{"compound": "silver manganese zirconium sulfide AgMnZrS4", "space_group": "Imma, orthorhombic", "method": "BEEF-vdW", "remark": "not the ground state; doubtful: it includes the strain energy of another functional's geometry", "formation energy from the elements [eV/atom]": -0.9}
{"compound": "tantalum aluminum sulfide Ta4AlS8", "space_group": "F-43m, cubic", "method": "DFT-LDA", "formation energy from the elements [eV/atom]": -1.2}
{"compound": "zirconium iridium silicide ZrIr2Si", "space_group": "Cmcm, orthorhombic", "method": "r²SCAN", "formation energy from the elements [eV/atom]": -1.0}
{"compound": "cesium rubidium scandium fluoride CsRb2ScF6", "space_group": "Fm-3m, cubic", "method": "WC", "remark": "doubtful: it includes the strain energy of another functional's geometry", "formation energy from the elements [eV/atom]": -3.2}
{"compound": "Ta2RuNi5 intermetallic", "space_group": "Cmmm, orthorhombic", "method": "GGA-PBEsol", "formation energy from the elements [eV/atom]": -0.4}
{"compound": "gold tin antimonide Au2SnSb", "space_group": "R3m, rhombohedral", "method": "r²SCAN", "formation energy from the elements [eV/atom]": 0.0}
{"compound": "Hf3Pt2PdZnIn2", "space_group": "Amm2", "method": "OFR2", "remark": "doubtful: it includes the strain energy of another functional's geometry", "formation energy from the elements [eV/atom]": -0.8}
{"compound": "cobalt gallium germanide Co2GaGe", "space_group": "Fm-3m, cubic", "method": "r²SCAN", "remark": "doubtful: it includes the strain energy of another functional's geometry", "formation energy from the elements [eV/atom]": -0.1}
{"compound": "IrCo2Ga intermetallic", "space_group": "F-43m, cubic", "method": "r²SCAN", "formation energy from the elements [eV/atom]": -0.2}
{"compound": "Zr6B3N2", "space_group": "C2/m", "method": "PET-OMat-S (machine-learned potential)", "formation energy from the elements [eV/atom]": -1.0}
{"compound": "La5AgZn4 intermetallic", "space_group": "P4/mmm, tetragonal", "method": "r²SCAN", "formation energy from the elements [eV/atom]": -0.3}
{"compound": "MgCdSSe", "space_group": "Cm, monoclinic", "method": "PET-OMAD-S (machine-learned potential)", "formation energy from the elements [eV/atom]": -1.0}
{"compound": "Co4As3PS4", "space_group": "Cm, monoclinic", "method": "PET-OMat-S (machine-learned potential)", "formation energy from the elements [eV/atom]": -0.5}
{"compound": "Sr2Ni3 intermetallic", "space_group": "P-3m1, trigonal", "method": "r²SCAN", "formation energy from the elements [eV/atom]": 0.0}
{"compound": "Na4H8InBO8Cl2", "space_group": "P-4m2, tetragonal", "method": "mBEEF", "formation energy from the elements [eV/atom]": -1.6}
{"compound": "CoPt8 intermetallic", "space_group": "I4/mmm, tetragonal", "method": "GGA-PBEsol", "formation energy from the elements [eV/atom]": 0.0}
{"compound": "Cu4TlIn3Te8", "space_group": "C2", "method": "SOGGA", "remark": "doubtful: it includes the strain energy of another functional's geometry", "formation energy from the elements [eV/atom]": -0.1}
{"compound": "GdCoBC", "space_group": "Cc, monoclinic", "method": "PET-OMat-S (machine-learned potential)", "formation energy from the elements [eV/atom]": -0.4}
{"compound": "Pu2O3", "space_group": "P-3m1", "measured": "formation enthalpy = -1656 kJ/mol (298 K, assessed from high-temperature oxygen equilibrium measurements)", "method": "MACE-MPA-0 (machine-learned potential)", "formation energy from the elements [eV/atom]": -3.2}
{"compound": "BaLa2Pt intermetallic", "space_group": "R-3m, rhombohedral", "method": "GGA-PBEsol", "formation energy from the elements [eV/atom]": -0.5}
{"compound": "Sn4TeS7", "space_group": "Fmm2, orthorhombic", "method": "HSE06+D3(BJ)", "formation energy from the elements [eV/atom]": -0.5}
{"compound": "ZrCuSi2", "space_group": "P4/nmm", "method": "GGA-PBEsol", "formation energy from the elements [eV/atom]": -0.6}
{"compound": "V2CS", "space_group": "R-3m, rhombohedral", "method": "r²SCAN", "formation energy from the elements [eV/atom]": -0.8}
{"compound": "gallium aluminum nitride GaAl2N3", "space_group": "P31m, trigonal", "method": "HSE", "remark": "doubtful: it includes the strain energy of another functional's geometry", "formation energy from the elements [eV/atom]": -1.2}